[MACE-MPA-0 (machine-learned potential)] ScBN2 (P3m1): volume = 10.0 Å³ per atom
[PET-OMat-S (machine-learned potential)] K2CdSe2O6 (R-3m), -0.5% biaxial strain in the (0001) plane: volume = 17.0 Å³ per atom; vs experimental value: unstrained K2CdSe2O6 (R-3m): volume 16.14 Å³/atom (298 K, diffraction)
[r2SCAN] Y3InN4 (yttrium indium nitride) (I4/mmm): volume = 14.2 Å³ per atom
[PET-OMat-S (machine-learned potential)] hexagonal WC (P-6m2), -3% biaxial strain in the (0001) plane: volume = 10.1 Å³ per atom; vs experimental value: unstrained WC (P-6m2): volume 10.38 Å³/atom (300 K, diffraction)